Task: estimate the PET-OMAD-S (machine-learned potential) result for anticotunnite lithium oxide.
Answer: volume per atom 7.6 Å3/atom
In the lab, Li2O (Fm-3m) shows a volume of 8.26 Å³/atom (diffraction).

Q: What does DFT (LDA) give for wurtzite silicon carbide (under +3% shear between [1-100] and [0001])?
A: The energy relative to the unstrained structure is 4.431 meV atom⁻¹ and the stress in shear is 4.614 GPa.

Task: estimate the DFT-PBEsol result for SnZrICl₅ (P1, #1).
Answer: heat of formation -1.45 eV atom⁻¹

Task: estimate the WC result for LaYCu₂ (Amm2, #38) (remark: doubtful: it includes the strain energy of another functional's geometry).
Answer: heat of formation -0.18 eV atom⁻¹

Q: What does HLE17 give for CrAlSe₃ (Cmc2₁, #36)?
A: The total magnetic moment per atom is 0.60 μ_B/atom.

Q: What does DFT-r2SCAN give for GaAl₂N₃ (Imm2, #44) (P = 6 GPa) (remark: without LO-TO splitting)?
A: The highest optical phonon frequency at Γ is 763 1/cm.

Task: estimate the DFT-PBEsol result for InGa2AlSb4 (Pmm2).
Answer: lowest optical phonon frequency at Γ (imaginary shown as negative) 37.68 1/cm, lattice thermal conductivity at 300 K, averaged over x, y and z 12.46 W/(m K) and orientation-averaged phonon thermal conductivity at 300 K for isotopically pure material 12.59 W/(m K)

Q: What does TASK give for AgZn₃InTe₅ (P1, #1)?
A: The electron band mass is 0.16 m_e.